DFT results

Within HSE06, Ruddlesden–Popper Ba₃Zr₂O₇ is found to have a computed band gap of 4.69 eV.

TiNb3Re4C2 [P4mm] was studied in r²SCAN, where its computed band gap equals 0.00 eV.

La₂Rh₂Cd [No. 127] was studied in r²SCAN, where its computed band gap equals 0.00 eV.

LiCu₂NbSe₄ [No. 82] was studied in HSE06, where its computed band gap equals 1.34 eV.

Cs₂OsO₄Cl₂ [No. 160] was studied in HSE06, where its computed band gap equals 2.49 eV.

Ca₉Si₃Sb₂ [No. 62] was studied in HSE06, where its computed band gap equals 0.85 eV.

Na₃Au₂O₄F [No. 12] was studied in r²SCAN, where its computed band gap equals 1.66 eV.

Within DD-r2SCANH, ordered K₀.₅Na₀.₅Cl [No. 166] is found to have a computed band gap of 8.87 eV.

Within GW (G0W0 from r2SCAN), SrHfF₆ [No. 225] (start: r²SCAN) is found to have a computed band gap of 11.72 eV.

GaNbO₄ [No. 30] was studied in DD-r2SCANH with spin-orbit coupling, where its computed band gap equals 5.27 eV.

Within r²SCAN, defect pyrochlore PbSnO₃ is found to have a computed band gap of 0.00 eV. In experiments on it, the band gap is 2.8 eV (powder, UV-vis diffuse reflectance).

Sr₃IrI₃ [No. 214] was studied in HSE06, where its computed band gap equals 2.04 eV.

K₄Au₂O [No. 189] was studied in HSE06, where its computed band gap equals 1.33 eV.

Within HSE06, PCl₃ [No. 62] is found to have a computed band gap of 4.96 eV.

Within HSE06, Zr₃N₂Se₂Br₂ [No. 12] is found to have a computed band gap of 1.39 eV.

KAgAu₂Se₂ [No. 152] was studied in HSE06, where its computed band gap equals 2.47 eV.

Within r²SCAN, ordered ScNiAs₀.₅P₀.₅ [No. 31] is found to have a computed band gap of 0.00 eV.

monoclinic BaBiO₃ [No. 12] was studied in HSE06, where its computed band gap equals 0.69 eV.

Within HSE06, RbBaNb₂S₆ [No. 164] is found to have a computed band gap of 0.32 eV.

NaN₃ [No. 166] was studied in r2SCANh, where its computed band gap equals 5.29 eV.

SrBeGeO4 [P63] was studied in HSE06, where its computed band gap equals 5.51 eV.

YPt [No. 221] was studied in r²SCAN, where its computed band gap equals 0.00 eV.

Within HSE06, geikielite (MgTiO₃) is found to have a computed band gap of 5.38 eV. In the lab, it shows a band gap of 3.7 eV (298 K).

Within GGA-PBE, LaPtP [No. 194] is found to have a computed band gap of 0.00 eV.

Within r²SCAN, ordered Sn₀.₁Ge₀.₈Si₀.₁ [No. 1] (no spin) is found to have a computed band gap of 0.46 eV.

Na₂CuP [No. 63] was studied in HSE06, where its computed band gap equals 1.32 eV.

Sr2NbHO3 [Immm] was studied in r²SCAN, where its computed band gap equals 0.34 eV.

Within HSEsol, AgZn₂AlTe₄ [No. 82] is found to have a computed band gap of 1.86 eV.

Within GGA-PBE, Ba₃GeO₅ [No. 140] is found to have a computed band gap of 2.86 eV.

Within HSE06, scheelite-type RbTcO₄ is found to have a computed band gap of 4.93 eV.

Within HSE06, FeVO₄ [No. 30] is found to have a computed band gap of 2.92 eV. Experimentally, FeVO4 (phase I, P-1) has a band gap of 2.1 eV.

Within HSEsol, NaGa₂PTe₂ [No. 38] is found to have a computed band gap of 0.72 eV.